{"formula": "ordered Na0.5Li0.5AlO2", "sg": "C222_1, no. 20", "xc": "SevenNet-0 (machine-learned potential)", "formation energy [eV per atom]": -2.68}
{"formula": "Hf3Si2", "sg": "P4/mbm, no. 127", "xc": "DFT-PBEsol", "formation energy [eV per atom]": -0.87}
{"formula": "C49 TiSi2", "sg": "Cmcm", "xc": "MACE-MPA-0 (machine-learned potential)", "formation energy [eV per atom]": -0.57, "lab value": "TiSi2 (Fddd): formation enthalpy -170.9 kJ/mol (powder, high-temperature calorimetry)"}
{"formula": "BiSbSe3", "sg": "R3m, no. 160", "xc": "DFT-r2SCAN", "remark": "doubtful: it includes the strain energy of another functional's geometry", "formation energy [eV per atom]": -0.33}